Simulation summary

[PET-OMAD-S (machine-learned potential)] Al₃CuSi₂Y₃ (space group P-62m): shear modulus (Hill average) = 54.86 GPa, Young's modulus (Hill average) = 136.0 GPa, elastic constant C11 = 140.6 GPa, elastic constant C12 = 59.78 GPa, elastic constant C13 = 56.41 GPa, elastic constant C33 = 158.6 GPa
[PBEsol] CuNi₂Sn (space group I4/mmm), biaxially strained by -2% in the (001) plane: density of states within about 0.2 eV of the Fermi level = 0.472 states/eV per atom, mean Fermi velocity = 5.703 10⁵ m/s, energy relative to the unstrained cell = 4.275 meV/atom, mean in-plane stress, positive in tension = -3.181 GPa
[vdW-DF3-opt1] AgBa₂O₄Sc (space group P4/mmm): bulk modulus = 93 GPa
[r2SCAN] cinnabar-type cadmium(II) telluride: volume = 31.5 Å³/atom [observed: CdTe (F-43m): volume = 34.01 Å³/atom (diffraction)]
[PBEsol] AlN₄Sc₂Y (space group R3m): bulk modulus = 206 GPa
[PET-MAD-S 1.6 (machine-learned potential)] As₃Sc₆SeTe₂ (space group C2/m): shear modulus (Hill average) = 47.57 GPa, Young's modulus (Hill average) = 117.7 GPa, highest zone-centre vibration of the computed cell = 256.0 cm⁻¹, energy of mixing from Sc2AsSe and Sc2AsTe in the R-3m structure = 9.655 meV/atom, Poisson's ratio (Hill average) = 0.237, longitudinal speed of sound in a polycrystal = 5.160 km/s
[SCAN] MgPbYZn₂ (space group I-4m2) (remark: doubtful: it includes the strain energy of another functional's geometry): formation energy = -0.35 eV/atom
[TASK] MgS₆V₂ (space group C2/m), biaxially strained by +3% in the (001) plane: theoretical smallest direct gap = 1.159 eV
[r2SCAN] pyrite-type platinum diantimonide, biaxially strained by -1.5% in the (001) plane: density = 10.84 g/cm³, mean distance to the nearest neighbour = 2.668 Å, shortest distance from Sb to its first shell of neighbours = 2.668 Å, longest distance from Sb to its first shell of neighbours = 2.790 Å, strain normal to the (001) plane = 0.701 % [observed: unstrained PtSb2 (Pa-3): density = 10.964 g/cm³ (300 K)]
[HSE06] AlCuNbNi (space group P6₃mc): formation energy = -0.28 eV/atom
[r2SCAN+SOC] Al₇Ru (space group Pmmm): theoretical band gap = 0.00 eV
[PET-OMat-S (machine-learned potential)] Ta2Ti3CN4 (space group P-6m2): volume = 10.4 Å³/atom
[LAK] Cu₃InO₂ (space group P2): theoretical band gap = 0.00 eV
[HSEsol] O₄SnV (space group I4₁md): volume = 10.6 Å³/atom
[PBEsol] Zr4Pt3NiGe4 (space group R3m): formation energy = -0.97 eV/atom
[TM] O₆Si₂Ti (space group P-31m): volume = 8.7 Å³/atom
[r2SCAN] Ir₂Ti (space group Cmmm): formation energy = -0.86 eV/atom
[r2SCAN] Mo₄Nb₂W₃ (space group P-3m1): density of states within about 0.2 eV of the Fermi level = 0.437 states/eV per atom
[r2SCAN] GaAl5P5As (space group Cm), at 1 GPa: static dielectric constant = 9.9
[r2SCAN] GaAlB2P4 (space group Pm), -0.8% biaxial strain in the (100) plane: energy relative to the unstrained cell = 1.789 meV/atom, mean in-plane stress, positive in tension = -2.278 GPa
[PBEsol+DMFT] LaCrO3 (space group R-3c) (remark: not the ground state): largest lasting moment of a d shell in the paramagnet = 2.869 μB, largest instantaneous moment of a d shell = 3.020 μB
[rVV10] HfSn4S3Se7 (space group P3m1): theoretical band gap = 0.22 eV
[PET-OMat-S (machine-learned potential)] CdHgSe₄Zn₂ (space group P3m1), under 6 GPa pressure: volume = 24.3 Å³/atom
[PET-MAD-S 1.6 (machine-learned potential)] BiRuV (space group F-43m): longitudinal speed of sound in a polycrystal = 4.236 km/s, transverse speed of sound in a polycrystal = 1.351 km/s, elastic Debye temperature = 170.6 K